crystal; symmetry; system; method; calculated bandgap [eV]; experiment
MgZnO2; P4/mmm; -; DD-r²SCANH; 4.52; MgZnO2 (alloy, P63mc): band gap = 4.5 eV (film)
InGa3As4; I-42m; at 1.5 GPa; HSE06; 1.10; In0.25Ga0.75As (alloy, F-43m): band gap = 1.18 eV (film, strained on GaAs, optical measurement)